Computed values

MnBr$_{2}$ in P-3m1
functional: r2SCANh
average volume per atom: 28 Å³/atom

Ba2CoWO6 in Fm-3m
functional: r2SCAN+D4
average volume per atom: 13 Å³/atom
experiment: volume 13.30 Å³/atom (diffraction)